Simulation summary

the scandium aluminum nitride Sc2AlN3 (space group No. 71) (at 6 GPa) was studied in PET-MAD-S 1.6 (machine-learned potential), where its V/N equals 10.1 Å3/atom.
Br1 Ca1 I2 K1 (space group No. 1) was studied in r2SCAN meta-GGA, where its electron effective mass m* equals 0.35 m₀.
Within HSE06 hybrid DFT, wurtzite CdS (space group No. 186) is found to have a calculated energy band gap of 1.99 eV. When CdS (P63mc) is measured, the band gap is 2.42 eV (wurtzite, at Γ).
Within BEEF-vdW, the niobium cobalt boride NbCo2B4 (space group No. 71) is found to have a V/N of 8.5 Å3/atom.
cotunnite (PbCl2) (at 8 GPa) was studied in PET-OMAD-S (machine-learned potential), where its V/N equals 21.7 Å3/atom. When PbCl2 (Pnma) at ambient pressure is measured, the volume is 25.91 Å³/atom (diffraction).
Within r2SCAN meta-GGA, Ge2SSe (space group I-42d) is found to have a calculated energy band gap of 0.00 eV. In experiments on Ge2SSe (alloy, Pnma), the band gap is 1.38 eV (polarised absorption and photoreflectance).
Within DFT-LDA, CsRbNaAlH6 (space group F-43m) is found to have a direction-averaged hole mass mh (harmonic mean) of 0.959 m₀.
Within DFT (PBEsol), the cobalt silicide Co2Si (space group No. 225) (+1% biaxial strain in the (001) plane) is found to have a min. optical phonon freq. at Γ (imag. as negative) of 236.7 1/cm.
Within DFT (PBEsol), the titanium platinum nickel germanide Ti2PtNiGe2 (space group No. 160) (-1% uniaxial strain along [0001]) (remark: doubtful) is found to have a relative permittivity εr (electronic contribution, averaged over directions) of 20.81 and an orientationally averaged refractive index in the long-wavelength limit of 4.562.
Within DFT (PBEsol), the silver scandium manganese chloride AgScMnCl6 (space group No. 149) is found to have a min. optical phonon freq. at Γ (imag. as negative) of 42.08 1/cm.
Within HSE12+SOC, the strontium titanium aluminum oxide Sr2TiAlO6 (space group No. 225) is found to have a V/N of 11.3 Å3/atom.
Ge1 Mn2 S4 (space group No. 121) was studied in DFT (PBEsol), where its electron effective mass m* equals 1.04 m₀.